DFT results

Q: What does rev-vdW-DF2 give for TiSnPtS₆ (space group R3) (at 4 GPa)?
A: The calculated band gap Eg is 0.00 eV.

Q: What does vdW-DF3-opt1 give for B19 TiPt (+4.5% uniaxial strain along [001])?
A: The frequency of the lowest Γ-point optical mode (negative values denote imaginary frequencies) is 57.75 cm-1.

Q: What does SOGGA give for RbVOBr₂Cl₂ (space group C2)?
A: The me* is 2.32 mₑ.

Task: estimate the DFT (PBEsol) result for Al₃As₂Bi (space group Imm2) (on the lattice of Al3As2Sb).
Answer: average nearest-neighbor distance 2.479 Å and avg. NN distance at the Bi site (4 neighbors) 2.679 Å

Task: estimate the r2SCAN meta-GGA result for Ta₂MoAlN₂ (space group P4/nmm).
Answer: phonon-induced electrical resistivity parallel to the basal plane at 300 K 16.70 μΩ·cm, e-ph resistivity at 300 K (I ∥ c) 465.2 μΩ·cm, electron-phonon coupling constant λ 0.581 and mean free path of electrons at 300 K 10.03 nm

Experimentally, unstrained GeO2 (rutile, P42/mnm) has a band gap of 4.68 eV (10 K, optical absorption).
Q: What does HSE06 hybrid DFT give for rutile germania (space group P4₂/mnm) (-0.75% biaxial strain in the (110) plane)?
A: The calculated band gap Eg is 3.95 eV.

Q: What does MACE-MPA-0+D3(BJ) (machine-learned potential) give for K2OsO2Br3Cl (space group Fmm2)?
A: The frequency of the highest optical mode at Γ in the computed cell is 900.0 cm-1.

Experiment gives ZrC (Fm-3m) a formation enthalpy of -45 kcal/mol (298 K).
Q: What does DFT-LDA give for zirconium monocarbide (ZrC) (space group P6/mmm)?
A: The formation energy is -0.18 eV atom⁻¹.

Task: estimate the PET-OMAD-S (machine-learned potential) result for Ti₆Al₃CN₂ (space group C2/m).
Answer: volume per atom 13.2 Å³/atom

Task: estimate the r2SCAN meta-GGA result for GaAl5PAs5 (space group P3m1).
Answer: volume per atom 22.5 Å³/atom

Q: What does r2SCAN meta-GGA give for CrNi5 (space group Cmmm) (on the lattice of WNi5)?
A: The N(E) within ~0.2 eV of EF is 1.054 states/eV per atom, the spin polarization near the Fermi level is 8.22 % and the largest atomic spin magnetic moment is 2.653 μ_B.

In experiments on SiC (3-layer polytype, F-43m) at ambient pressure, the highest zone-centre phonon is 795 cm⁻¹ (Raman).
Q: What does DFT (PBEsol) give for SiC (space group I212121) (at 20 GPa) (remark: without LO-TO splitting)?
A: The highest Γ-point phonon frequency is 1016 cm-1.